| Formula | Symmetry | System | Theory | Remark | Result | experiment |
|---|---|---|---|---|---|---|
| orthorhombic C4GdRu | Pbam, orthorhombic | - | PBE+U | - | volume 10.9 Å³ per atom | - |
| monoclinic Ge2Pd3PtSi2 | Pm, monoclinic | strained +3.38% in shear between [100] and [010] | GGA-PBEsol | - | density of states within about 0.2 eV of the Fermi level 0.256 states/eV per atom; energy relative to the unstrained cell 4.489 meV/atom; shear stress 2.764 GPa | - |
| orthorhombic AlAs3Ga2 | Imm2, orthorhombic | +1.6% uniaxial deformation along [010], cell otherwise fixed | GGA-PBEsol | - | lowest optical phonon at the zone centre (negative if imaginary) 75.47 cm⁻¹ | - |
| trigonal InN2Sc | P3m1, trigonal | P3m1 configuration, 50% heteroatomic pairs | PET-MAD-S 1.6 (machine-learned potential) | - | volume 15.0 Å³ per atom | - |
| orthorhombic Cl4MnNa2 | Pbam, orthorhombic | nonmagnetic calculation | GGA-PBE | - | volume 21.0 Å³ per atom | Cl4MnNa2 (Pbam): volume 22.66 Å³/atom (diffraction) |
| TaNbC2 | P-6m2 | P-6m2 order with 100% unlike pairs | MACE-MPA-0 (machine-learned potential) | - | energy relative to the P-6m2 order with 33% unlike pairs 6.768 meV/atom | - |
| cubic Cl3Cu4I | P-43m, cubic | (111) in-plane biaxial strain of -3% | GLLB-SC | - | hole mass (harmonic mean over directions) 0.892 m_e | - |
| Chevrel phase InMo6S8 | - | (0001) in-plane biaxial strain of -1.5% | GGA-PBEsol | - | lattice constant a 9.069 Å; lattice constant c 11.21 Å; density 5.911 g/cm³; mean distance to the nearest neighbour 2.407 Å; shortest distance from In to its first shell of neighbours 2.670 Å; longest distance from In to its first shell of neighbours 2.670 Å | unstrained InMo6S8 (rhombohedral, R-3): a = 9.46, c = 10.68 Å (hexagonal axes) |
| trigonal magnesium germanium nitride | P3m1, trigonal | +1% biaxial strain in (0001), no Poisson relaxation | PBE+D3(BJ) | - | energy relative to the unstrained cell 2.396 meV/atom; mean in-plane stress, positive in tension 3.328 GPa | - |
| SiO2 | I-4m2 | - | Vashishta (force field) | - | volume 20.6 Å³ per atom | SiO2 (P3121): volume 12.62 Å³/atom (diffraction) |
| WMoS2Se2 | Cm | +3.6% shear strain between [010] and [001] | PBE+D3(BJ) | - | energy relative to the unstrained cell 6.376 meV/atom; shear stress 3.075 GPa | - |
| rhombohedral CdMgO6Sn2 | R3, rhombohedral | - | PBE+D3(BJ) | doubtful: it includes the strain energy of another functional's geometry | energy of formation -1.79 eV per atom | - |
| rhombohedral O6SiSnZn2 | R3, rhombohedral | - | MACE-MPA-0 (machine-learned potential) | - | volume 10.6 Å³ per atom | - |
| V3Co2NiSi3 | P3m1 | +0.8% uniaxial strain along [1-100] | MACE-MPA-0 (machine-learned potential) | - | energy relative to the unstrained cell 0.342 meV/atom; uniaxial stress, positive in tension 0.999 GPa | - |
| hexagonal AgCo4Rh | P-6, hexagonal | (10-10) in-plane biaxial strain of +4.5% | RPBE | - | net moment 1.36 μB per atom | - |
| monoclinic Mo6TaW | Pm, monoclinic | (001) in-plane biaxial strain of +0.5% | GGA-PBEsol | - | density of states within about 0.2 eV of the Fermi level 0.550 states/eV per atom; energy relative to the unstrained cell 0.905 meV/atom; mean in-plane stress, positive in tension 2.161 GPa | - |
| orthorhombic HfNbO8Ta2 | Imm2, orthorhombic | -3% [010] uniaxial strain | r²SCAN | - | lattice constant a 6.788 Å; lattice constant b 6.731 Å; lattice constant c 6.197 Å; density 8.930 g/cm³; mean distance to the nearest neighbour 1.995 Å; shortest distance from Ta to its first shell of neighbours 1.923 Å | - |
| tetragonal plumbous oxide | - | +2.25% biaxial strain in (001), no Poisson relaxation | vdW-DF-cx | doubtful | hole mass (harmonic mean over directions) 2.783 m_e | - |
| W2MoN3 | Imm2 | Imm2 order with 42% unlike pairs | LDA | doubtful: it includes the strain energy of another functional's geometry | energy relative to the Imm2 order with 50% unlike pairs 0.846 meV/atom | - |
| orthorhombic Cr2MoO9 | Cmmm, orthorhombic | - | r²SCAN | doubtful | density of states within about 0.4 eV of the Fermi level 0.307 states/eV per atom | - |
| trigonal platinum dibismuthide | P31m, trigonal | (0001) in-plane biaxial strain of -1.5% | r²SCAN | - | volume 26.6 Å³ per atom | unstrained PtBi2 (Pa-3): volume 25.09 Å³/atom (diffraction) |
| Sr3SiSe | P3m1 | - | GLLB-SC | - | calculated band gap 1.75 eV | - |
| orthorhombic FeNbO6Pb2 | Amm2, orthorhombic | - | GGA-PBE | - | density 8.183 g/cm³; mean distance to the nearest neighbour 2.040 Å; lattice constant a 8.214 Å; lattice constant b 5.664 Å; lattice constant c 5.750 Å; mean distance from the Pb site to its 12 nearest neighbours 2.886 Å | PbNb0.5Fe0.5O3 (alloy, rhombohedral perovskite, R3m): density 8.47 g/cm³ (ceramic, 298 K, X-ray density, X-ray diffraction) |
| 3R-MoSe2 | R3m | -1.5% biaxial strain in the (0001) plane | rev-vdW-DF2 | - | volume 20.6 Å³ per atom | - |